Computed values

r²SCAN run on HgBe3S2Se2 in Pmm2, (001)-plane biaxial strain: +0.8% finished: a = 3.676 Å, lattice constant b = 3.710 Å, lattice constant c = 10.83 Å, ρ = 5.058 g/cm³, mean NN distance = 2.228 Å, shortest bond length from Se to its first coordination sphere = 2.230 Å
r²SCAN+D3(BJ) run on GeAsSe in Pnna, (001)-plane biaxial strain: -3% finished: a = 4.929 Å, lattice constant b = 9.878 Å, lattice constant c = 12.22 Å, ρ = 5.059 g/cm³, mean NN distance = 2.368 Å, shortest bond length from Se to its first coordination sphere = 2.337 Å; vs measured: GeAsSe (Pnna): a = 5.062, b = 10.117, c = 11.687 Å (diffraction, on the paper's own axes); unstrained GeAsSe (Pnna): density 5.03 g/cm³ (X-ray density, X-ray diffraction)
r²SCAN run on Sr2OIBr in Ima2, (100)-plane biaxial strain: +0.75% finished: a = 6.343 Å, lattice constant b = 12.60 Å, lattice constant c = 7.649 Å, ρ = 4.325 g/cm³, mean NN distance = 2.730 Å, shortest bond length from Br to its first coordination sphere = 3.167 Å
rVV10 run on tetradymite-type Sb2SeTe2 in R-3m finished: a = 4.296 Å, lattice constant c = 30.24 Å, ρ = 5.955 g/cm³, mean NN distance = 3.047 Å; vs measured: a = 4.188, c = 29.937 Å (tetradymite type)
HSE06 run on ZnAl2Se4 in I-42m, -2% biaxial strain in the (110) plane finished: a = 5.420 Å, lattice constant c = 11.16 Å, ρ = 4.411 g/cm³, mean NN distance = 2.403 Å, shortest bond length from Zn to its first coordination sphere = 2.449 Å, maximum first-shell bond length around zinc = 2.453 Å; vs measured: unstrained ZnAl2Se4 (I-4): density 4.37 g/cm³ (direct experimental density, not x-ray)
r²SCAN run on BeHgS2 in Cm, (001)-plane biaxial strain: +1.5% finished: a = 12.62 Å, lattice constant b = 3.761 Å, lattice constant c = 6.705 Å, ρ = 5.783 g/cm³, mean NN distance = 2.227 Å, shortest bond length from Hg to its first coordination sphere = 2.521 Å
r²SCAN run on V5Ge in Cmmm finished: a = 4.135 Å, lattice constant b = 12.31 Å, lattice constant c = 3.141 Å, ρ = 6.801 g/cm³, mean NN distance = 2.556 Å, shortest bond length from Ge to its first coordination sphere = 2.597 Å
r²SCAN run on CdBe4S2Se3 in Imm2 finished: a = 3.657 Å, lattice constant b = 3.657 Å, lattice constant c = 26.87 Å, ρ = 4.155 g/cm³, mean NN distance = 2.232 Å, shortest bond length from Cd to its first coordination sphere = 2.600 Å
r²SCAN run on ScAlN2 in R3m finished: a = 3.252 Å, lattice constant c = 32.47 Å, ρ = 3.348 g/cm³, mean NN distance = 1.958 Å
r²SCAN run on Mg2CdHgSe4 in I-42m finished: a = 6.072 Å, lattice constant c = 12.01 Å, ρ = 5.081 g/cm³, mean NN distance = 2.598 Å, average distance from Mg to its 4 nearest neighbors = 2.576 Å
r²SCAN run on 6H-ZnS, at 1.5 GPa finished: a = 3.786 Å, lattice constant c = 18.58 Å, ρ = 4.210 g/cm³, mean NN distance = 2.319 Å, shortest bond length from S to its first coordination sphere = 2.319 Å, maximum first-shell bond length around sulfur = 2.323 Å; vs measured: ZnS (6H, P63mc) at ambient pressure: a = 3.82, c = 18.71 Å, density 4.099 g/cm³
r²SCAN run on Cu2In in Cmcm, (001)-plane biaxial strain: +1.5% finished: a = 8.937 Å, lattice constant b = 4.812 Å, lattice constant c = 4.247 Å, ρ = 8.797 g/cm³, mean NN distance = 2.577 Å, shortest bond length from In to its first coordination sphere = 2.717 Å
r²SCAN run on BeCdSn2SbAs3 in Cm, (001)-plane biaxial strain: -3.6% finished: a = 8.202 Å, lattice constant b = 8.210 Å, lattice constant c = 7.291 Å, ρ = 5.733 g/cm³, mean NN distance = 2.404 Å, shortest bond length from Sb to its first coordination sphere = 2.425 Å
r²SCAN run on CaZnAl in C2/m finished: a = 10.56 Å, lattice constant b = 4.491 Å, lattice constant c = 7.321 Å, ρ = 3.409 g/cm³, mean NN distance = 2.778 Å, β (conventional cell) = 132.0 °
r²SCAN run on YCu4In in F-43m finished: a = 7.184 Å, ρ = 8.203 g/cm³, mean NN distance = 2.681 Å
r²SCAN run on Cs2SeI4 in I4/mmm, (001)-plane biaxial strain: +1.2% finished: a = 8.559 Å, lattice constant c = 10.24 Å, ρ = 3.773 g/cm³, mean NN distance = 3.160 Å, shortest bond length from Se to its first coordination sphere = 2.836 Å, maximum first-shell bond length around selenium = 2.836 Å